formula, symmetry, case, observed, theory, remark, result
tetragonal YSc2InN4, I4/mmm, uniaxially strained by +2.25% along [100], -, HSE03, -, calculated band gap 1.46 eV
wurtzite gallium(III) arsenide, -, -, "GaAs (F-43m): shear modulus = 46.6 GPa, Young's modulus = 119 GPa (single crystal)", SevenNet-l3i5+D3(BJ) (machine-learned potential), -, polycrystalline shear modulus in the Voigt-Reuss-Hill approximation 27.04 GPa; modulus of elasticity (Hill average) 71.03 GPa; C11 101.5 GPa; C12 47.94 GPa; C13 37.21 GPa; C33 124.1 GPa
SbFeO3, R3c, -, -, PBEsol, doubtful, average electron effective mass 4.96 m_e
h-boron nitride, -, uniaxially strained by -0.8% along [1-100], unstrained BN (P63/mmc): volume = 9.04 Å³/atom (diffraction), rev-vdW-DF2, -, average volume per atom 8.9 Å3/atom
triclinic TiGeSi2N4O2, P1, uniaxially strained by +2% along [010], -, LAK, -, calculated smallest valence-to-conduction band gap at the same k-point 3.401 eV
monoclinic SnCdGe2N4, Cm, -, -, PET-MAD-S 1.6 (machine-learned potential), without LO-TO splitting, highest-frequency Γ mode without LO–TO splitting 842 cm-1
monoclinic Pt3Pd4NiSi8, Pm, -, -, LDA, -, formation enthalpy -0.67 eV per atom
trigonal CrMo7N8, P3m1, -, -, PBE, -, density 8.737 g/cm^3; average nearest-neighbor distance ⟨dNN⟩ 2.117 Å; lattice parameter a 5.720 Å; lattice parameter c 5.606 Å; average distance from the Cr site to its 6 nearest neighbors 2.129 Å
tetragonal Ba2SeS, P4/mmm, -, -, r2SCAN, -, average volume per atom 35.4 Å3/atom
cubic SrLaZnSbO6, F-43m, -, -, PBEsol+U, -, average electron effective mass 0.28 m_e
NiCoIn, P63/mmc, on the lattice of NiAuIn, -, RPBE, -, calculated band gap 0.00 eV
orthorhombic Cu2AuAg, Pmm2, "under biaxial strain of +1% in the (001) plane, other dimensions fixed", -, PBE+D3, doubtful, mean density of states in a window of roughly ±0.2 eV centred on EF 0.292 states/eV per atom